DFT results

When AlGa7P8 [P3m1, trigonal] is calculated with DFT (r2SCAN), the formation energy from the elements is -0.5 eV/atom. When Hg3Zn5S8 [P3m1] is calculated with AM05, the formation energy from the elements is -0.5 eV/atom. When MoReSe3Te [P3m1, trigonal] is calculated with rev-vdW-DF2, the formation energy from the elements is -0.3 eV/atom. We ran PET-OMAD-S (machine-learned potential) on Ge3Na [Pm-3m, cubic] and found that its formation energy from the elements is 0.1 eV/atom. When Pd4Al3Pb [R3] is calculated with WC (remark: doubtful: it includes the strain energy of another functional's geometry), the formation energy from the elements is -0.7 eV/atom. When Pb3Pt4Si3 [P-6m2, hexagonal] is calculated with DFT (PBE), the formation energy from the elements is -0.2 eV/atom. We ran DFT (PBE) on ErLiV [P63mc, hexagonal] and found that its formation energy from the elements is 0.4 eV/atom. We ran DFT (PBEsol) on NbO10Ta3 [Pm, monoclinic] and found that its formation energy from the elements is -2.9 eV/atom. We ran DFT (r2SCAN) on CoRu [Cmmm, orthorhombic] (remark: doubtful: it includes the strain energy of another functional's geometry) and found that its formation energy from the elements is 0.3 eV/atom. We ran MACE-MPA-0 (machine-learned potential) on As2Li2Ni [Cmcm, orthorhombic] and found that its formation energy from the elements is -0.4 eV/atom. We ran DFT (LDA) on gallium telluride [R3m, rhombohedral] and found that its formation energy from the elements is -0.3 eV/atom. Experiment gives GaTe (C2/m) a formation enthalpy of -78 kJ/mol (298 K, calorimetry). We ran PET-MAD-S 1.6 (machine-learned potential) on Cu2InN [Cmcm, orthorhombic] and found that its formation energy from the elements is 0.4 eV/atom. We ran DFT (PBEsol) on Nb4As3P [P1] (P1 order with 44% unlike pairs) and found that its formation energy from the elements is -0.8 eV/atom. We ran DFT (PBEsol) on CsF2ITl [Imm2, orthorhombic] (remark: doubtful: it includes the strain energy of another functional's geometry) and found that its formation energy from the elements is -1.8 eV/atom. When AsGaInP [R3m, rhombohedral] is calculated with WC, the formation energy from the elements is -0.3 eV/atom. We ran PET-MAD-S 1.6 (machine-learned potential) on Ga2IP [P3m1, trigonal] (remark: doubtful: it includes the strain energy of another functional's geometry) and found that its formation energy from the elements is -0.2 eV/atom. When Pb5S5SeZn [P2, monoclinic] is calculated with DFT (PBEsol), the formation energy from the elements is -0.5 eV/atom. We ran DFT (LDA) on B2N3Sb [R-3c, rhombohedral] (remark: doubtful: it includes the strain energy of another functional's geometry) and found that its formation energy from the elements is -0.4 eV/atom. We ran DFT (PBEsol) on O4SiSn [P-3m1, trigonal] and found that its formation energy from the elements is -1.9 eV/atom. We ran DFT (PBEsol) on BaCo2P2 [I4/mmm, tetragonal] and found that its formation energy from the elements is -0.9 eV/atom. We ran SevenNet-l3i5 (machine-learned potential) on ScCuO2 [P3m1] and found that its formation energy from the elements is -2.2 eV/atom. When cubic perovskite lead titanate is calculated with RPBE (remark: doubtful: it includes the strain energy of another functional's geometry), the formation energy from the elements is -2.1 eV/atom. In the lab, PbTiO3 (macedonite, P4mm) shows a formation enthalpy of -1198.7 kJ/mol (298.15 K). We ran DFT (PBE) on fluorite magnesium fluoride [Fm-3m, cubic] and found that its formation energy from the elements is -3.4 eV/atom. Experiment gives MgF2 (P42/mnm) a formation enthalpy of -1124.2 kJ/mol (298 K). We ran DFT (r2SCAN) on VMoP2 [P3m1] (remark: doubtful) and found that its formation energy from the elements is -0.8 eV/atom. When AgAu2Cu [Fm-3m, cubic] is calculated with DFT (r2SCAN) (remark: doubtful: it includes the strain energy of another functional's geometry), the formation energy from the elements is 0.0 eV/atom. When O5Pb2Te [C2/m, monoclinic] is calculated with LAK, the formation energy from the elements is -1.3 eV/atom. We ran DFT (PBE) on AlH3 [Cmcm] and found that its formation energy from the elements is 0.0 eV/atom. In the lab, AlH3 (R-3c) shows a formation enthalpy of -0.02954 eV/atom (powder, calorimetry). We ran DFT (r2SCAN) on YSc2InN4 [I4/mmm] (remark: doubtful: it includes the strain energy of another functional's geometry) and found that its formation energy from the elements is -1.5 eV/atom. We ran SevenNet-0 (machine-learned potential) on lanthanum ditelluride [P63/mmc, hexagonal] (remark: doubtful: it includes the strain energy of another functional's geometry) and found that its formation energy from the elements is -1.2 eV/atom. We ran rev-vdW-DF2 on Sn3ZnO4 [R3m] and found that its formation energy from the elements is -1.3 eV/atom. We ran PET-OMat-S (machine-learned potential) on N5Nb4Ta [C2/m, monoclinic] and found that its formation energy from the elements is -0.9 eV/atom. When titanium orthosilicate [P-421m, tetragonal] is calculated with DFT (PBEsol) (remark: doubtful: it includes the strain energy of another functional's geometry), the formation energy from the elements is -2.8 eV/atom.